When MnBe2 in Fd-3m, cubic is calculated with r2SCAN meta-GGA, the calculated electronic band gap is 0.00 eV.
When SrTeF6 in Fdd2 is calculated with r2SCAN meta-GGA, the calculated electronic band gap is 5.98 eV.
We ran r2SCAN meta-GGA on Rb4WS5 in P2_1/m, monoclinic and found that its calculated electronic band gap is 0.84 eV.
As measured, BiCrO3 (monoclinic distorted perovskite, C2/c) has a band gap of 1.4 eV (powder, soft X-ray emission and absorption). We ran HSE06 hybrid DFT on BiCrO3 in R3c, rhombohedral and found that its calculated electronic band gap is 3.43 eV.
When Ag(BF4)F in P4/n, tetragonal is calculated with HSE06 hybrid DFT, the calculated electronic band gap is 2.88 eV.
We ran r2SCAN meta-GGA on CuHfVO5 in Pnma, orthorhombic and found that its calculated electronic band gap is 0.84 eV.
When FeMoCl6 in P-31m, trigonal is calculated with r²SCAN+U+rVV10, the calculated electronic band gap is 1.79 eV.
We ran r2SCAN meta-GGA on Pd2InF7 in P2/m, monoclinic and found that its calculated electronic band gap is 0.00 eV.